When Li4BN2I [I41/amd] is calculated with HSE, the computed E_g is 3.56 eV. When CdFeS2 [P-4m2] is calculated with HSE, the computed E_g is 2.37 eV. When Ba2GaNbO6 [Fm-3m] is calculated with r²SCANh, the computed E_g is 4.64 eV. We ran HSE on LiLaTiO4 [Ama2] and found that its computed E_g is 5.90 eV. When FeVO3 [P63/mmc] is calculated with r²SCAN+rVV10, the computed E_g is 0.00 eV. We ran r²SCAN on Fe2P-type CoNiP and found that its computed E_g is 0.00 eV. We ran DD-r²SCANH on LiScSiO4 [Pmn21] and found that its computed E_g is 6.53 eV. We ran HSE on Li4NF [R-3m] and found that its computed E_g is 1.94 eV. When FrIF [R-3m] is calculated with HSE, the computed E_g is 3.25 eV. When Ta3I7 [C2/m] is calculated with HSE, the computed E_g is 1.33 eV. When LaCoNi3B4 [Pc] (no spin) is calculated with GGA-PBE, the computed E_g is 0.00 eV. When NbBe4Al [Cmmm] (no spin) is calculated with r²SCAN, the computed E_g is 0.00 eV. In experiments on Cu2SiS3 (Cc), the band gap is 2.56 eV (powder). When monoclinic Cu2SiS3 [Cc] is calculated with DD-r²SCANH with spin-orbit coupling, the computed E_g is 2.55 eV. In the lab, RuSi4P4 (P1) shows a band gap of 1.9 eV (powder, diffuse reflectance). We ran evGW0 on RuSi4P4 [P1] and found that its computed E_g is 1.94 eV. When RbAg2VS4 [I-42m] is calculated with GGA-PBE, the computed E_g is 0.14 eV. When PdIBr [Pmn21] is calculated with HSEsol, the computed E_g is 1.93 eV.